Co2IrNb [P4/mmm, no. 123]; r2SCAN meta-GGA; N(E) within ~0.2 eV of EF: 0.651 states/eV per atom; Fermi-surface average of vF: 3.587 10⁵ m/s
In3BSb4 [P-43m]; DFT-LDA; N(E) within ~0.2 eV of EF: 0.080 states/eV per atom
Zn2Li3 [R-3m, no. 166]; DFT-LDA; N(E) within ~0.2 eV of EF: 0.344 states/eV per atom
hexagonal close-packed elemental silver, +1% (0001) biaxial strain, out-of-plane dimension fixed; DFT (PBE); N(E) within ~0.2 eV of EF: 0.295 states/eV per atom; Fermi-surface average of vF: 13.07 10⁵ m/s; unscreened plasma energy averaged over polarisation directions: 8.811 eV; intraband plasma frequency ωp (E ∥ ab): 8.786 eV; bare c-axis plasma frequency ωp,c: 8.863 eV; product of resistivity and electron mean free path, averaged over directions: 8.735 10⁻¹⁶ Ω m²; vs measured: unstrained Ag (Fm-3m): plasma energy 8.88 eV (Drude fit to reflectance), plasma energy 9.01 eV (Drude fit by eye to infrared optical constants), plasma energy 9.12 eV (Drude model)
L12 Au3Ag [Pm-3m]; DFT (PBEsol) (remark: doubtful); N(E) within ~0.2 eV of EF: 0.332 states/eV per atom
GaSbBP3 [P3m1, no. 156]; DFT (PBEsol); N(E) within ~0.2 eV of EF: 0.307 states/eV per atom
L12 Pd3Au; DFT (PBE); N(E) within ~0.2 eV of EF: 1.289 states/eV per atom; Fermi-surface average of vF: 2.843 10⁵ m/s
hR3-calcium disilicide, uniaxial strain ∥ [1-100]: +2.4%, transverse dimensions constant; DFT (PBE); N(E) within ~0.2 eV of EF: 0.235 states/eV per atom; Fermi-surface average of vF: 4.124 10⁵ m/s; unscreened plasma energy averaged over polarisation directions: 2.484 eV; product of resistivity and electron mean free path, averaged over directions: 39.12 10⁻¹⁶ Ω m²
fluorite-type PtAl2 [Fm-3m], +3% biaxial strain in the (110) plane; revPBE; N(E) within ~0.2 eV of EF: 0.407 states/eV per atom; Fermi-surface average of vF: 9.617 10⁵ m/s; unscreened plasma energy averaged over polarisation directions: 7.710 eV; product of resistivity and electron mean free path, averaged over directions: 8.585 10⁻¹⁶ Ω m²; average in-plane stress (tensile positive): 3.761 GPa
CsCl-type ZnY; DFT (PBEsol); N(E) within ~0.2 eV of EF: 1.142 states/eV per atom; Fermi-surface average of vF: 2.914 10⁵ m/s; Hill-averaged shear modulus GH: 34.77 GPa; VRH Young's modulus: 88.77 GPa; second-order elastic constant C11: 95.75 GPa; second-order elastic constant C12: 51.50 GPa; vs measured: C11 99.7 GPa (single crystal, single-crystal measurement), C12 46.5 GPa (single crystal, single-crystal measurement)
NbRuN2 [P-3m1, no. 164], with the lattice vectors of TaNbN2; AM05; N(E) within ~0.2 eV of EF: 0.804 states/eV per atom
W2RhAl5 [P4/mmm]; DFT-LDA; N(E) within ~0.2 eV of EF: 0.642 states/eV per atom
WTaSi [P3m1, no. 156]; DFT (PBE); N(E) within ~0.2 eV of EF: 0.561 states/eV per atom; Fermi-surface average of vF: 5.121 10⁵ m/s
A15 trivanadium silicide [Pm-3n, no. 223], with the lattice vectors of V3Ge; DFT (PBEsol); N(E) within ~0.2 eV of EF: 1.526 states/eV per atom
CoRuSi2 [P4/mmm, no. 123]; SCAN; N(E) within ~0.2 eV of EF: 0.404 states/eV per atom; Fermi-surface average of vF: 4.197 10⁵ m/s
rock-salt tantalum monocarbide, at a pressure of 4 GPa; DFT (PBEsol); N(E) within ~0.2 eV of EF: 0.308 states/eV per atom; Fermi-surface average of vF: 9.724 10⁵ m/s; unscreened plasma energy averaged over polarisation directions: 8.352 eV; product of resistivity and electron mean free path, averaged over directions: 6.911 10⁻¹⁶ Ω m²; vs measured: TaC (Fm-3m) at ambient pressure: plasma energy 7.9 eV (fit to optical phase data)
C11b PdTi2; DFT (PBEsol); N(E) within ~0.2 eV of EF: 0.620 states/eV per atom; Fermi-surface average of vF: 4.230 10⁵ m/s; unscreened plasma energy averaged over polarisation directions: 4.522 eV; intraband plasma frequency ωp (E ∥ ab): 4.756 eV; bare c-axis plasma frequency ωp,c: 4.013 eV; product of resistivity and electron mean free path, averaged over directions: 11.18 10⁻¹⁶ Ω m²
ZrWC [P3m1], on the lattice of TiWC; r2SCAN meta-GGA; N(E) within ~0.2 eV of EF: 0.489 states/eV per atom; Fermi-surface average of vF: 2.590 10⁵ m/s; unscreened plasma energy averaged over polarisation directions: 2.480 eV; intraband plasma frequency ωp (E ∥ ab): 2.526 eV; bare c-axis plasma frequency ωp,c: 2.387 eV; product of resistivity and electron mean free path, averaged over directions: 20.98 10⁻¹⁶ Ω m²
NiRu [R-3m, no. 166]; DFT (PBE); N(E) within ~0.2 eV of EF: 1.290 states/eV per atom; Fermi-surface average of vF: 3.768 10⁵ m/s; unscreened plasma energy averaged over polarisation directions: 7.583 eV; intraband plasma frequency ωp (E ∥ ab): 7.977 eV; bare c-axis plasma frequency ωp,c: 6.726 eV; product of resistivity and electron mean free path, averaged over directions: 4.611 10⁻¹⁶ Ω m²
Ni2CuSi [Fm-3m, no. 225]; WC; N(E) within ~0.2 eV of EF: 0.523 states/eV per atom; Fermi-surface average of vF: 5.985 10⁵ m/s
B2 AgMg; WC; N(E) within ~0.2 eV of EF: 0.278 states/eV per atom; Fermi-surface average of vF: 12.86 10⁵ m/s; unscreened plasma energy averaged over polarisation directions: 8.559 eV; product of resistivity and electron mean free path, averaged over directions: 9.135 10⁻¹⁶ Ω m²
AlB2-type hafnium diboride, at a pressure of 10 GPa; DFT (PBEsol); N(E) within ~0.2 eV of EF: 0.096 states/eV per atom; unscreened plasma energy averaged over polarisation directions: 4.828 eV; intraband plasma frequency ωp (E ∥ ab): 4.920 eV; bare c-axis plasma frequency ωp,c: 4.637 eV; product of resistivity and electron mean free path, averaged over directions: 21.26 10⁻¹⁶ Ω m²; in-plane ρλ product: 20.44 10⁻¹⁶ Ω m²
Ga3Rh [Pm-3m, no. 221], with the lattice vectors of RhAl3; r2SCAN meta-GGA; N(E) within ~0.2 eV of EF: 0.492 states/eV per atom
ZrMo2CN2 [P3m1, no. 156]; DFT (PBE); N(E) within ~0.2 eV of EF: 0.501 states/eV per atom